Task: estimate the r²SCAN result for Zn4STe3 [P3m1] (remark: without LO-TO splitting).
Answer: top zone-centre optical mode 306 cm^-1

Task: estimate the HSE06 result for AsScSe3 [P21/m].
Answer: computed E_g (direct) 1.182 eV

Q: What does G0W0+BSE give for LiNaO4SiSr [I-4]?
A: The electron–hole binding energy of the lowest direct excitonic state is 0.764 eV, the lowest optically allowed excitonic transition energy is 6.660 eV and the index of refraction n at a wavelength of 589 nm accounting for electron-hole attraction is 1.747.

Task: estimate the PBEsol result for GaIn2P3 [Imm2] (remark: without LO-TO splitting).
Answer: top zone-centre optical mode 360 cm^-1

Task: estimate the TASK result for rhombohedral Bi2Te3.
Answer: computed bandgap energy 1.1 eV
Measurements on it find a band gap of 0.13 eV (tetradymite-type, 300 K).

Q: What does N12 give for AsCu3KPRb2 [R3m]?
A: The CBM effective mass is 0.47 m₀.

Q: What does r²SCAN give for tetragonal PbTiO3 [P4mm] (+3% biaxial strain in the (100) plane) (remark: without LO-TO splitting)?
A: The top zone-centre optical mode is 768 cm^-1.
Experiment gives unstrained PbTiO3 (tetragonal, P4mm) a highest zone-centre phonon of 794 cm⁻¹ (single crystal, A1(LO3) mode, Raman).

Task: estimate the PET-MAD-S 1.6 (machine-learned potential) result for Ti4WPd3 [P4/mmm] (remark: without LO-TO splitting).
Answer: top zone-centre optical mode 281 cm^-1

Task: estimate the r²SCAN result for LuGaB2O6 [R-3].
Answer: density 6.068 g cm⁻³, average nearest-neighbor distance 1.527 Å, cell length a 4.739 Å, length of lattice vector c 15.29 Å, average distance d_avg from Lu to the 6 nearest atoms 2.247 Å and average distance d_avg from Ga to the 6 nearest atoms 1.991 Å

Task: estimate the r²SCAN result for ZrTiN2 [Pmmn].
Answer: B_0 269 GPa

Task: estimate the MN12-SX result for BiNbO6Sr2 [R-3] (constrained to the Ba2BiNbO6 lattice).
Answer: computed E_g (direct) 3.477 eV

Q: What does vdW-DF-cx give for Ba3CdPd3Si2Zn3 [Cm]?
A: The N(E) within ~0.4 eV of E_F is 0.568 states/eV per atom.

Task: estimate the r2SCAN+SOC result for Cu3Mg2Zn3 [Amm2] (remark: doubtful: it includes the strain energy of another functional's geometry).
Answer: heat of formation -0.1 eV per atom

Task: estimate the HISS result for K3Rb3S2Se3Te [R3].
Answer: cell volume per atom 37 Å3/atom

Q: What does PBEsol give for ordered In0.8Ga0.2P0.4Sb0.6 [R3m]?
A: The cell volume per atom is 30 Å3/atom.

Q: What does PBEsol give for ordered Ba0.5Ca0.5 [P-3m1] (remark: doubtful)?
A: The average Fermi velocity is 2.346 10⁵ m/s.

Q: What does HSE06 give for N3TaV2 [P4/mmm]?
A: The computed bandgap energy is 0.0 eV.

Q: What does HSE06 give for AgGaTe2 [I-42d] (-3% biaxial strain in the (110) plane)?
A: The cell volume per atom is 30 Å3/atom.
As measured, unstrained AgGaTe2 (I-42d) has a volume of 29.51 Å³/atom (diffraction).

Task: estimate the PBEsol result for GeSe2Sr [Cm].
Answer: computed E_g (direct) 1.239 eV

Q: What does HISS give for ordered In0.8Ga0.2As [Imm2] (constrained to the In4GaP5 lattice)?
A: The computed bandgap energy is 1.5 eV.
In the lab, In0.8Ga0.2As (alloy, F-43m) shows a band gap of 0.51 eV (film, 300 K, direct; epitaxial single crystal on (100) GaAs, n = 1e17-1e18 cm-3, electroreflectance).

Task: estimate the HSE06 result for AgAlCu2 [Ama2].
Answer: N(E) within ~0.2 eV of E_F 0.274 states/eV per atom

Q: What does r²SCAN give for FeB2 [Pnma] (at 15 GPa)?
A: The maximum first-shell bond length around boron is 2.177 Å and the ΔV/V_0 is -4.127 %.

Task: estimate the PBEsol result for Ca3S8SiSr3 [R-3m].
Answer: lowest zone-center optical phonon frequency (negative if imaginary) 72.02 cm^-1

Q: What does HSEsol give for MgCdSn2P2As2 [P1] (-1.5% uniaxial strain along [100])?
A: The computed bandgap energy is 1.3 eV.

Task: estimate the LDA result for MgNbPt2 [P4/mmm].
Answer: elastic constant C33 262.0 GPa, elastic constant C44 126.7 GPa, VRH Poisson's ratio 0.274, polycrystalline longitudinal elastic wave velocity v_l 4.866 km s⁻¹, polycrystalline shear wave velocity 2.715 km s⁻¹ and elastic Debye temperature θ_D 363.1 K

Task: estimate the PET-OMat-S (machine-learned potential) result for Rh9Ta2Zr [P-3m1].
Answer: cell volume per atom 15 Å3/atom

Q: What does PBEsol give for ClH4Rb5 [Immm]?
A: The lowest zone-center optical phonon frequency (negative if imaginary) is 29.34 cm^-1, the average ε_∞ is 2.786 and the long-wavelength refractive index n_∞ averaged over polarisation directions is 1.669.

Task: estimate the HSE06 result for C4HfMoSi2 [P3m1].
Answer: lowest zone-center optical phonon frequency (negative if imaginary) 64.84 cm^-1

Q: What does HISS give for CdFePt2 [P4/mmm]?
A: The total magnetic moment per atom is 1.0 μB per atom.

Q: What does MACE-MPA-0 (machine-learned potential) give for Ru3ZnSiGe [I4/mmm]?
A: The heat of formation is -0.3 eV per atom.

Q: What does PET-OMat-S (machine-learned potential) give for ordered ScZr0.5Ti0.5Ag4 [I4/mmm]?
A: The cell volume per atom is 19 Å3/atom.

Task: estimate the r²SCAN result for TiNbO4 [I-4m2].
Answer: total magnetic moment per atom 0.1 μB per atom